First-principles data

[r²SCAN] ThZr2F12 in C2/m: V/N = 13.7 A^3/atom; vs lab value: volume 13.59 Å³/atom (293 K, diffraction)
[r2SCAN+U] ZrNpSrO₆ in P-31c: neptunium site moment = 1.05 Bohr magnetons, oxygen site moment = -0.05 Bohr magnetons
[r²SCAN] Sn₄ZnAu₃Ca₂ in P-4m2: electronic density of states N(EF) with SO coupling = 0.27 per eV per atom
[r²SCAN] RuKCs₂F₆ in Fm-3m: magnetic polarization J = 0.062 T
[r²SCAN] IrIn₂BiO₈ in Cmmm: calculated smallest direct band-gap energy Eg,dir = 0.68 eV, calculated Eg^SOC = 0.64 eV
[r2SCAN+rVV10] MnY₃Te in P2₁/m: formation energy per atom = -0.64 eV/atom
[r2SCAN+U] Cu2SnF8 in C2/m: n(F 2p) per atom summed over filled states = 5.7, band center ε_2p − E_VBM of occupied F states = -3.26 eV
[r2SCAN+rVV10] CoTeSe₂ in P2₁/m: stiffness coefficient c11 = 84.0 GPa, stiffness coefficient c12 = 22.0 GPa, stiffness coefficient c13 = 16.2 GPa, stiffness coefficient c22 = 127 GPa, stiffness coefficient c23 = 8.8 GPa, stiffness coefficient c33 = 35.3 GPa
[r²SCAN] IrHfInO₆ in P4₂nm: absolute value of the spin moment μS at the Ir site (SOC included) = 0.73 Bohr magnetons
[r2SCAN+rVV10] IrTl₂Br₂Cl₄ in C2/m: bulk resistivity times mean free path along the axis where the product is largest = 47.5 ×10⁻¹⁶ Ω m², spin polarization of the current = -100 %
[r²SCAN] SrPdCu2Si in Imm2: Vzz at the Sr nucleus = -2.26 ×10²¹ V/m², EFG asymmetry parameter η at the Sr site = 0.48, Sr quadrupolar coupling constant CQ (absolute value) = 16.6 MHz, highest NQR transition frequency for Sr = 2.72 MHz, Vzz at the Pd nucleus = 9.49 ×10²¹ V/m², EFG asymmetry parameter η at the Pd site = 0.25
[r²SCAN] Co₄SmB₄ in P4₂/n: net magnetic moment excluding 4f moments = 0.00 μB per formula unit
[r2SCAN+rVV10] Sr2Pd2Sb in C2/c: Pd quadrupolar coupling constant CQ (absolute value) = 250 MHz, highest NQR transition frequency for Pd = 73.3 MHz, Vzz at the Sb nucleus = 11.8 ×10²¹ V/m², EFG asymmetry parameter η at the Sb site = 0.35, Sb quadrupolar coupling constant CQ (absolute value) = 155 MHz, highest NQR transition frequency for Sb = 45.6 MHz
[r²SCAN] K₃EuGe₃O₁₀H₂ in Pnma: n(Ge 4s) per atom summed over filled states = 0.6, band center ε_4s − E_VBM of occupied Ge states = -7.34 eV, n(Ge 4p) per atom summed over filled states = 1.0, band center ε_4p − E_VBM of occupied Ge states = -4.19 eV, n(O 2p) per atom summed over filled states = 5.0, band center ε_2p − E_VBM of occupied O states = -2.56 eV
[r²SCAN] PtRhZr₆ in R-3: nearest-neighbour Zr–Zr distance = 2.71 Å, minimum zirconium–rhodium bond distance d_min = 2.98 Å, minimum zirconium–platinum bond distance d_min = 2.99 Å
[r2SCAN+rVV10] Ba₄AsI₂Cl in P2/m: Fermi-level DOS projected onto Ba 5d orbitals (per eV per Ba atom) = 0.81, Fermi-level DOS projected onto As 4s orbitals (per eV per As atom) = 0.004, Fermi-level DOS projected onto As 4p orbitals (per eV per As atom) = 0.059, Fermi-level DOS projected onto I 5p orbitals (per eV per I atom) = 0.037, Fermi-level DOS projected onto Cl 3p orbitals (per eV per Cl atom) = 0.028